First-principles data

Within r2SCAN meta-GGA, ordered K2MgSn0.5Si0.5 (Amm2, no. 38) is found to have a B0 of 15 GPa.
ScInTeS5 (P1) (on the lattice of InGaTeS5) was studied in r2SCAN meta-GGA, where its conduction-band effective mass equals 0.92 m_0.
Within PET-OMat-S (machine-learned potential), Pd4FeMn3 (P2/m, no. 10) is found to have an E_f of -0.16 eV/atom.
BaSiO3 (R-3m) (+1.5% biaxial strain in the (0001) plane, other dimensions held) was studied in r2SCAN meta-GGA, where its calculated minimum direct band gap equals 4.123 eV.
Within DFT (PBEsol), Ge2Sb2Te3S2 (Cm, no. 8) is found to have a mean atomic volume of 27.4 Å^3/atom.
Within PET-MAD-S 1.6 (machine-learned potential), Al4BPAs4 (Imm2) is found to have a shear modulus (VRH average) of 50.95 GPa, an isotropic Young's modulus in the Voigt–Reuss–Hill (VRH) scheme of 125.7 GPa, a Voigt-Reuss-Hill Poisson ratio ν_VRH of 0.233, a hardness (Vickers, empirical estimate) of 7.693 GPa, an aggregate compressional wave velocity VP of 6.341 km s⁻¹ and a speed of sound (shear waves, polycrystal) of 3.740 km s⁻¹.
Within WC, Y5OSe4 (I4/m, no. 87) is found to have a density of states within about 0.2 eV of the Fermi energy of 0.530 states/eV per atom.
Within MACE-MPA-0 (machine-learned potential), AlPt6Hf (Amm2, no. 38) is found to have a shear modulus (VRH average) of 87.59 GPa, an isotropic Young's modulus in the Voigt–Reuss–Hill (VRH) scheme of 234.3 GPa, a Voigt-Reuss-Hill Poisson ratio ν_VRH of 0.338, an aggregate compressional wave velocity VP of 4.435 km s⁻¹, a speed of sound (shear waves, polycrystal) of 2.196 km s⁻¹ and a Debye temperature ΘD from the average sound velocity of 292.9 K.
Within DFT (PBEsol), Pt2Ni3Co5 (Amm2, no. 38) is found to have a mean atomic volume of 11.5 Å^3/atom.
Within SOGGA11, C12H8AgN5O3 (C2) (at 3 GPa) is found to have a conduction-band effective mass of 2.49 m_0.
C8H6O4S2W (P-1, no. 2) (at a pressure of 1 GPa) was studied in r2SCAN+rVV10, where its calculated minimum direct band gap equals 1.928 eV.
Within HSE06+D3(BJ), Zr3S3Se2Te (P3m1, no. 156) (+0.8% (0001) biaxial strain) is found to have a density of states within about 0.2 eV of the Fermi energy of 0.132 states/eV per atom.
Within HSE06 hybrid DFT, a 2D sheet of ScGeBiTe4 (remark: doubtful) is found to have an EA of 4.92 eV.
Within SevenNet-l3i5 (machine-learned potential), In2YAgI6 (R3, no. 146) is found to have a shear modulus (VRH average) of 2.69 GPa, an isotropic Young's modulus in the Voigt–Reuss–Hill (VRH) scheme of 7.03 GPa, an elastic stiffness constant C11 of 17.25 GPa, an elastic stiffness constant C12 of 10.15 GPa, an elastic stiffness constant C13 of 1.90 GPa and an elastic stiffness constant C33 of 5.29 GPa.
As2STe2 (P2/m, no. 10) was studied in r2SCAN+D4, where its conduction-band effective mass equals 0.11 m_0.
Ni3O8 (R-3, no. 148) was studied in MACE-MPA-0 (machine-learned potential), where its B0 equals 128 GPa.
Nb10W (C2/m, no. 12) was studied in r2SCAN meta-GGA, where its mean atomic volume equals 17.8 Å^3/atom.
Within DFT (PBEsol), AlIr2Nb (Fm-3m, no. 225) is found to have a frequency of the lowest Γ-point optical mode (negative values denote imaginary frequencies) of -114.1 cm-1.
Within HSE06 hybrid DFT, Sn2NiCu3Au2 (Amm2, no. 38) is found to have a density of states within about 0.2 eV of the Fermi energy of 0.295 states/eV per atom.
Within HSE06 hybrid DFT, AuAgK2Se2 (C2/m, no. 12) (lattice parameters set to K2AgAuS2 values) is found to have a calculated electronic band gap of 2.78 eV.
L10 PtNi (ε_biax = +2.4% in the (100) plane, all other strains zero) was studied in WC, where its net magnetic moment μ equals 0.50 μB/atom. Experiment gives unstrained Ni0.5Pt0.5 (alloy, Fm-3m) a saturation moment per atom of 0.22 μB (average moment per atom).
Within HSE06 hybrid DFT, In5AlAs4Sb2 (Pmm2) is found to have a calculated minimum direct band gap of 0.272 eV.
Within DFT (PBEsol), CoMoTaTi (Imm2, no. 44) is found to have a B0 of 204 GPa.
Within HSE06 hybrid DFT, WAs2 (C2/m, no. 12) (+0.8% (001) biaxial strain) is found to have a density of states within about 0.2 eV of the Fermi energy of 0.285 states/eV per atom.